Compound & Space group & Case & Functional & Remark & Result & experimental value \\
\hline
ZrMoN2 & P-6m2 & +2% biaxial strain in the (10-10) plane & r2SCAN+rVV10 & - & calculated VBM–CBM gap 0.00 eV & - \\
LiFeHf$_{2}$F$_{11}$ & C2/m & - & PBE+U & - & unit cell dimension a 8.897 Å; lattice parameter b 6.731 Å; c 7.838 Å; conventional unit cell angle β 116.6 deg & - \\
Pb$_{3}$AsPO$_{8}$ & R3m & - & WC & - & calculated smallest direct gap 3.196 eV & - \\
L10 MnPd & P4/mmm & [100], [001] shear strain component = +3% & PBE & - & net magnetic moment μ 0.00 μB per atom & - \\
Cd$_{3}$Be$_{3}$S$_{5}$Se & P3m1 & - & PBEsol & - & Debye temperature from elastic constants 313.1 K & - \\
HfTeF$_{2}$ & P4/mmm & biaxially strained by +2% in the (001) plane & WC & - & lowest optical-branch frequency at the BZ center (negative for an imaginary mode) -40.22 cm-1 & - \\
LiScO$_{2}$ & I4$_{1}$/amd & - & LDA & - & calculated smallest direct gap 3.849 eV & - \\
TaNbTiN3 & Amm2 & - & SCAN & - & density of electronic states g(E) within roughly 0.2 eV on either side of the Fermi level 0.485 states/eV per atom & - \\
wurtzite-derived β-CuGaO$_{2}$ & - & biaxially strained by -1% in the (100) plane & PBEsol & - & calculated VBM–CBM gap 0.19 eV & unstrained CuGaO2 (Pna21): band gap = 1.47 eV (powder, diffuse reflectance absorption edge) \\
BAlSb$_{2}$ & R3m & - & PBEsol & - & volumetric mass density 4.981 g/cm^3; mean NN distance 2.386 Å; unit cell dimension a 4.001 Å; c 20.30 Å; average B-site bond length (4 nearest neighbors) 2.379 Å & - \\
SnPb$_{3}$S$_{4}$ & Pm$\bar{3}$m & - & HSE06 & - & calculated VBM–CBM gap 0.00 eV & - \\
Na$_{2}$LiCo$_{3}$O$_{6}$ & C2/m & biaxially strained by -1.5% in the (001) plane & PET-OMat-S (machine-learned potential) & - & E$_{strain}$ 3.163 meV/atom; direction-averaged in-plane stress σ$_{ip}$ (positive for tension) -3.733 GPa & - \\
MgHfSi$_{2}$O$_{7}$ & C2 & biaxially strained by +2.4% in the (010) plane & PET-MAD-S 1.6 (machine-learned potential) & - & volume per atom 11.7 Å³/atom & - \\
SnPbGe2 & Pmn21 & -3% biaxial strain in the (001) plane & PBE & - & volume per atom 30.9 Å³/atom & - \\
rocksalt ScBi & - & under uniaxial strain of +1% in the [111] direction, other dimensions fixed & PBEsol & - & density of electronic states g(E) within roughly 0.2 eV on either side of the Fermi level 0.199 states/eV per atom; average Fermi velocity 6.394 10⁵ m/s; E$_{strain}$ 0.722 meV/atom; uniaxial stress (tension positive) 0.935 GPa & - \\
spinel Zr$_{3}$N$_{4}$ & - & - & PET-OMat-S (machine-learned potential) & - & volume per atom 13.7 Å³/atom & Zr3N4 (I-43d): volume = 10.94 Å³/atom (diffraction) \\
CaGe$_{3}$Se$_{2}$S$_{2}$ & P4/mmm & same cell size and shape as CaSn$_{3}$Se$_{2}$S$_{2}$ & PBEsol & - & mean NN distance 2.917 Å; average Ge-site bond length (6 nearest neighbors) 2.917 Å & - \\
MoTe2 & - & sheet, +3% biaxial strain in its plane & revPBE & doubtful & density of electronic states g(E) within roughly 0.2 eV on either side of the Fermi level 0.231 states/eV per atom & - \\
GaAs & - & - & HSE06 & - & calculated smallest direct gap 1.023 eV & band gap = 1.4 eV (zincblende) \\
MoZrSe4 & P-6m2 & - & GFN1-xTB (tight binding) & doubtful: it relaxed to a cell whose proportions differ from the given one's by over 8% & volume per atom 22.0 Å³/atom & - \\
α′-CoFe & - & - & PBEsol & - & volumetric mass density 8.657 g/cm^3; mean NN distance 2.427 Å; unit cell dimension a 2.803 Å; minimum distance from Co to any other atom 2.427 Å & density = 8.2 g/cm³ (wairauite), a = 2.86 Å (wairauite) \\
MoSSe & - & sheet, +2% biaxial strain in its plane & HSE06@PBE & doubtful & EA 4.39 eV & - \\
tetradymite-type Sb$_{2}$SeTe$_{2}$ & R$\bar{3}$m & biaxially strained by +1% in the (0001) plane & LDA+SOC & doubtful: the gap is so narrow that the bands may be crossed or inverted & calculated VBM–CBM gap 0.14 eV & unstrained Sb2SeTe2 (R-3m): band gap = 0.34 eV (296 K, optical transmission) \\
ThPdSn & F-43m & - & SCAN & - & enthalpy of formation -1.03 eV/atom & - \\
Ge$_{4}$SSe$_{3}$ & Cm & - & r2SCAN+rVV10 & - & calculated VBM–CBM gap 1.09 eV & GeS0.25Se0.75 (alloy, Pnma): band gap = 1.27 eV (nanostructure, diffuse reflectance) \\
Sn7GeO8 & Cm & - & PW91 & doubtful: it includes the strain energy of another functional's geometry & enthalpy of formation -1.14 eV/atom & - \\
ZnHgI$_{4}$ & P$\bar{4}$m2 & ε_[100] = -2.4%, uniaxial & SevenNet-0+D3(BJ) (machine-learned potential) & - & volume per atom 37.4 Å³/atom & - \\
BaCd$_{4}$La & F$\bar{4}$3m & ε_[001] = -0.75%, uniaxial & PBEsol & - & volumetric mass density 7.553 g/cm^3; mean NN distance 3.196 Å; shortest La nearest-neighbour distance 3.549 Å; longest La–X distance (X = first-shell neighbor) 3.728 Å; mean lateral strain ε$_{lat}$ 0.214 % & - \\
NbTaC$_{2}$ & P4/mmm & - & r²SCAN & - & density of electronic states g(E) within roughly 0.2 eV on either side of the Fermi level 0.325 states/eV per atom; average Fermi velocity 8.842 10⁵ m/s & - \\
SnGe7 & P3m1 & - & PBE & - & enthalpy of formation 0.04 eV/atom & - \\
GeBi$_{2}$Se$_{2}$Te$_{2}$ & - & sheet & rev-vdW-DF2 & doubtful & ionization potential 4.84 eV & - \\
TiZrO$_{4}$ & Pmmn & - & GW (G0W0@PBEsol) & - & calculated VBM–CBM gap 3.82 eV & TiZrO4 (alloy, Pbcn): band gap = 3.65 eV (diffuse reflectance at room temperature) \\